formula, space group, theory, average volume per atom [A^3/atom], measured
Sc₆Ga₂ON, "Fm-3m, #225", r2SCAN, 16.5, -
SnSbSe, R-3m, r2SCAN+rVV10, 29.8, -
Sr2Ni4GeAs3, P-4m2, r2SCAN, 17.1, -
LaMnGa₄, "Cmcm, #63", r2SCAN, 19.4, -
Tl₃NpSb₃Se₈, "R-3m, #166", r2SCAN+rVV10, 29.9, -
SrPd₆SiAs₃, "P-6m2, #187", r2SCAN, 16.8, -
UNb₃O₁₀, "Fddd, #70", r2SCAN+U, 13.6, volume = 13.44 Å³/atom (diffraction)
Mo₂O₃(PO₄)₂, "P2₁/m, #11", r2SCAN, 13.3, Mo2O3(PO4)2 (Pnma): volume = 13.79 Å³/atom (diffraction)
Ca₆N₃H₂Br, "P-3m1, #164", r2SCAN, 17.4, -
Ag₅As, "Cmmm, #65", r2SCAN, 17.6, -
C₂₀H₂₀Cu₅N₆O₁₄, "P-1, #2", r2SCAN+rVV10, 9.5, -
Ca₂HfZrO₆, "P2₁/c, #14", r2SCAN, 12.8, -
Ti6FeAs2, P-62m, r2SCAN, 15.5, -
Rb₂TiCl₂F₄, "C2/m, #12", r2SCAN, 21.2, -
Ca₆Ni₂Cu, "Immm, #71", r2SCAN, 27.6, -
MoInSn, Fddd, r2SCAN, 21.3, -
Y₆GeAs₃S₂, "C2/m, #12", r2SCAN, 23.8, -
Na2BiScS4, P2/m, r2SCAN, 22.1, -
CaMg3Au2, Pmc21, r2SCAN, 21.6, -
Ti₃W(PO₄)₆, "R3, #146", r2SCAN, 13.5, -
V5Al4, I4/mmm, r2SCAN, 14.2, -
Mg₂ZrAl, "P4/mmm, #123", r2SCAN, 19.9, -
CaV₂O₄, "P1, #1", r2SCAN+U, 12.1, CaV2O4 (Pnma): volume = 10.54 Å³/atom (diffraction)
La₃InSe₂, "Immm, #71", r2SCAN+rVV10, 30.5, -
Sc₅ZrGa₆, "Cmmm, #65", r2SCAN, 18.7, -
Sr2PdSi3, Fmmm, r2SCAN, 23.1, -
C₂₀H₁₂Cl₄N₂, "P2₁/c, #14", r2SCAN+rVV10, 11.7, -
Fr₂KAmF₆, "Fm-3m, #225", r2SCAN, 22.7, -
CsCl-type YbRu, -, r2SCAN, 18.5, -
C12H20N4O2, P-1, r2SCAN+rVV10, 8.0, -
LiCaRhH₆, "F-43m, #216", r2SCAN, 9.4, -
YNi₂Ga₂, "I4/mmm, #139", r2SCAN, 16.0, -